Calculated properties

When CuCd4As3 [P-6m2] is calculated with PET-OMAD-S (machine-learned potential), the formation energy is 0.16 eV per atom. We ran LDA (VWN) on AgCuRu [P3m1] (on the lattice of AgCuAl) and found that its density of states within about 0.2 eV of the Fermi level is 1.022 states/eV per atom and its mean Fermi velocity is 3.541 10⁵ m/s. We ran DFT-PBE on HfSnO4 [R-3m] and found that its volume is 11.3 Å³ per atom. In experiments on BaAl2B2O7 (R32), the optical gap is 6.19 eV. When BaAl2B2O7 [R32] is calculated with HSE06@PBE, the computed smallest direct gap is 6.487 eV. When ordered K0.8Na0.2Cl [C2/m] is calculated with vdW-DF-cx, the hole mass (harmonic mean over directions) is 1.775 m_e. We ran PET-MAD-S 1.6 (machine-learned potential) on a sheet of MoWTe4 (-0.75% biaxial strain in its plane) (remark: without LO-TO splitting) and found that its highest zone-center phonon frequency is 273 cm⁻¹. When TaVN2 [P3m1] (-2% uniaxial deformation along [0001]) is calculated with PET-OMat-S (machine-learned potential), the volume is 11.4 Å³ per atom. Measurements on HgSe (F-43m) find a band gap of 0.0 eV (zero-gap material). We ran DFT (LDA) on rock-salt HgSe [Fm-3m] and found that its computed band gap is 0.00 eV.